{"compound": "(1-11) TcSn15Zr8O47F surface", "space_group": "P1, triclinic", "method": "r2SCAN meta-GGA", "surface energy per unit area [J m⁻²]": 1.2}
{"compound": "AgMg3B4", "space_group": "P-6m2, hexagonal", "method": "r2SCAN meta-GGA", "net spin moment [μB per atom]": 0.0}
{"compound": "ThCu4Zn", "space_group": "F-43m", "method": "r2SCAN meta-GGA", "modulus of rigidity [GPa]": 38, "Young's modulus of elasticity [GPa]": 103}
{"compound": "CuLiO2", "space_group": "P2_1/c, monoclinic", "method": "r2SCAN+U", "weighted surface energy of the Wulff shape [J m⁻²]": 0.98, "proportion of the equilibrium particle surface occupied by the dominant facet type [%]": 36, "ECS flatness": 1.7, "elongation of the Wulff shape": 1.22, "formation energy E_f of 5 nm NPs [eV per atom]": -1.155}
{"compound": "(13-1) Al2W3Si4 surface", "space_group": "C2, monoclinic", "method": "r2SCAN meta-GGA", "surface energy per unit area [J m⁻²]": 2.2}
{"compound": "Co2ScAs", "space_group": "Fm-3m, cubic", "system": "compare: mixture", "method": "LDA against the same mixture relaxed again", "LDA energy relative to the mixture of competing phases [meV per atom]": 240}
{"compound": "Mo2CuO6", "space_group": "Amm2, orthorhombic", "method": "r2SCAN+U", "theoretical density [g/cm³]": 5.09, "ΔE vs. competing phases [meV per atom]": 89, "density of states at the Fermi energy [per eV per atom]": 0.11}
{"compound": "FeMg3O4", "space_group": "Pm-3m, cubic", "method": "r2SCAN+U", "bulk modulus [GPa]": 170, "measured": "FeMg3O4 (alloy, Fm-3m): bulk modulus 162 GPa (X-ray diffraction in a diamond anvil cell at 300 K)"}
{"compound": "WV4Si3", "space_group": "I4/mcm, tetragonal", "method": "r2SCAN meta-GGA", "theoretical density [g/cm³]": 7.37, "ΔE vs. competing phases [meV per atom]": 34, "cohesive energy Ec [eV per atom]": 5.60, "density of states at the Fermi energy [per eV per atom]": 0.55}
{"compound": "Ni3Hf2Si5", "space_group": "Ibam, orthorhombic", "method": "r2SCAN meta-GGA", "heat of formation [eV per atom]": -0.6}
{"compound": "CaLaGaHfO6", "space_group": "Pc", "system": "(010) surface", "method": "r2SCAN meta-GGA", "ionization energy [eV]": 6.3}
{"compound": "BiB7O12", "space_group": "P1", "method": "r2SCAN meta-GGA", "bulk modulus [GPa]": 31}
{"compound": "(001) PtRu surface", "space_group": "P4/mmm, tetragonal", "method": "r2SCAN meta-GGA", "surface energy per unit area [J m⁻²]": 1.9}
{"compound": "Mg15BeSnSi15As24P8", "space_group": "P1", "method": "r2SCANh", "calculated energy band gap [eV]": 2.0}
{"compound": "Mo4W9Sc6Li2Na", "space_group": "P4/mmm, tetragonal", "method": "r2SCAN meta-GGA", "theoretical density [g/cm³]": 9.11, "ΔE vs. competing phases [meV per atom]": 47, "cohesive energy Ec [eV per atom]": 5.53, "density of states at the Fermi energy [per eV per atom]": 0.46}
{"compound": "Rb3As2Cl9", "space_group": "P-3m1, trigonal", "system": "sulfur substituting for chlorine (S_Cl)", "method": "r2SCAN+rVV10, against HSE06's band edges", "acceptor level above the VBM [eV]": 0.84, "ionisation energy of the defect's deepest level with respect to the closer band edge [eV]": 0.84}